{"formula": "Sn2GeSi11", "sg": "P1", "xc": "r²SCAN", "a [Å]": 3.937, "lattice parameter b [Å]": 8.871, "lattice parameter c [Å]": 9.727}
{"formula": "tetragonal Sc4Ru3In", "sg": "P4/mmm, tetragonal", "xc": "r²SCAN", "a [Å]": 4.584, "lattice parameter c [Å]": 6.720}
{"formula": "CsLaTe2", "sg": "R-3m", "case": "P substituting for Te, 1 in 14", "xc": "r²SCAN", "a [Å]": 4.735, "lattice parameter c [Å]": 26.75, "average distance from the dopant site to its 3 nearest neighbors [Å]": 2.911, "relative change in volume per atom [%]": -1.472}
{"formula": "hexagonal Zr6MnSn2", "sg": "P-62m, hexagonal", "xc": "r²SCAN", "a [Å]": 8.016, "lattice parameter c [Å]": 3.473}
{"formula": "orthorhombic Ir5Rh3", "sg": "Cmmm, orthorhombic", "case": "silver substitutional on rhodium (next to 10 Ir and 2 Rh), 1 in every 12 substituted", "xc": "r²SCAN", "a [Å]": 7.666, "lattice parameter b [Å]": 7.680, "lattice parameter c [Å]": 3.833, "average distance from the dopant site to its 12 nearest neighbors [Å]": 2.753, "relative change in volume per atom [%]": 0.666}
{"formula": "GaAl4P2Sb3", "sg": "Cm", "xc": "HSE06", "a [Å]": 13.74, "lattice parameter b [Å]": 4.162, "lattice parameter c [Å]": 10.19, "theoretical density [g/cm³]": 3.963, "mean NN distance [Å]": 2.488, "lattice parameter β (conventional cell) [°]": 119.6}
{"formula": "monoclinic PtTa2S6", "sg": "C2/m, monoclinic", "case": "selenium substitutional on sulfur (site 2 of 3), 1 in every 18 substituted", "xc": "r²SCAN+D3(BJ)", "a [Å]": 11.94, "lattice parameter b [Å]": 3.281, "lattice parameter c [Å]": 10.03, "average distance from the dopant site to its 3 nearest neighbors [Å]": 2.549, "relative change in volume per atom [%]": 1.165}
{"formula": "tetragonal BaAl2Ge2", "sg": "I4/mmm, tetragonal", "xc": "PBEsol", "a [Å]": 4.248, "lattice parameter c [Å]": 12.60, "theoretical density [g/cm³]": 4.914, "mean NN distance [Å]": 2.771, "shortest interatomic distance [Å]": 2.608, "lab value": "a = 4.185, c = 13.453 Å (diffraction)"}
{"formula": "cubic ErPt2", "sg": "Fd-3m, cubic", "case": "tantalum substitutional on erbium, 1 in every 8 substituted", "xc": "PBEsol", "remark": "not the ground state", "a [Å]": 7.544, "average distance from the dopant site to its 16 nearest neighbors [Å]": 3.120, "relative change in volume per atom [%]": -1.453}
{"formula": "trigonal Rb2LiAlH6", "sg": "P-3m1, trigonal", "xc": "HSE06", "a [Å]": 5.896, "lattice parameter c [Å]": 4.876}
{"formula": "tetragonal CuHg2BSe4", "sg": "I-4, tetragonal", "case": "cadmium substitutional on copper, 1 in every 5 substituted", "xc": "r²SCAN", "a [Å]": 5.885, "lattice parameter c [Å]": 10.61, "average distance from the dopant site to its 4 nearest neighbors [Å]": 2.630, "relative change in volume per atom [%]": 2.396}
{"formula": "rhombohedral Sc3VRu4", "sg": "R-3m, rhombohedral", "case": "tungsten substitutional on vanadium, 1 in every 4 substituted", "xc": "r²SCAN", "a [Å]": 4.447, "lattice parameter c [Å]": 21.79, "average distance from the dopant site to its 8 nearest neighbors [Å]": 2.672, "relative change in volume per atom [%]": 0.697}
{"formula": "orthorhombic Zn8S5Se3", "sg": "Pmm2, orthorhombic", "case": "gallium substitutional on zinc (site 4 of 5), 1 in every 16 substituted", "xc": "r²SCAN", "a [Å]": 3.912, "lattice parameter b [Å]": 15.61, "lattice parameter c [Å]": 5.507, "average distance from the dopant site to its 4 nearest neighbors [Å]": 2.466, "relative change in volume per atom [%]": 1.507}
{"formula": "AuSn4Sb3", "sg": "Pmn21", "xc": "r²SCAN", "a [Å]": 9.233, "lattice parameter b [Å]": 7.973, "lattice parameter c [Å]": 7.607}
{"formula": "tetragonal MgSnN2", "sg": "I-42d, tetragonal", "case": "gallium substitutional on tin, 1 in every 8 substituted", "xc": "r²SCAN", "a [Å]": 4.795, "lattice parameter c [Å]": 9.557, "average distance from the dopant site to its 4 nearest neighbors [Å]": 1.974, "relative change in volume per atom [%]": -1.456}
{"formula": "trigonal GaAlP2", "sg": "P3m1, trigonal", "xc": "r²SCAN", "a [Å]": 3.852, "lattice parameter c [Å]": 6.345}